Calculated properties

vdW-DF-cx run on ordered Mg0.5Zn0.5Te (R3m), -1.5% axial strain in the [11-20] direction finished: volume = 31.7 Å³/atom
revTPSS run on Pd2In (P63/mmc) (remark: doubtful: it includes the strain energy of another functional's geometry) finished: ΔHf = -0.51 eV per atom; vs expt.: Pd2In (Pnma): formation enthalpy = -181.2 kJ/mol, or -0.6261 eV/atom (powder, 320 K, liquid-tin solution calorimetry)
DFT-LDA run on ordered Sc0.75Ga0.25N (Cmmm) finished: calculated direct band gap = 0.377 eV
PBE+U run on TmMnO3 (P63cm) finished: ΔHf = -3.10 eV per atom
DFT (PBEsol) run on RuNi (P4/mmm) finished: volume = 11.9 Å³/atom
PET-OMat-S (machine-learned potential) run on ScAlO3 perovskite (Pnma), +0.75% biaxial strain in the (010) plane finished: volume = 9.6 Å³/atom; vs expt.: unstrained ScAlO3 (Pnma): volume = 9.30 Å³/atom (293 K, diffraction)
DFT (PBEsol) run on SnGeO4 (Pmn21), +4.5% uniaxial strain along [100], other dimensions held (remark: doubtful) finished: energy difference ΔE with respect to the unstrained lattice = 25.10 meV per atom
r2SCAN meta-GGA run on NiO (P63/mmc) finished: calculated band gap Eg = 2.14 eV; vs expt.: NiO (Fm-3m): band gap = 4.2 eV (probably optical gap)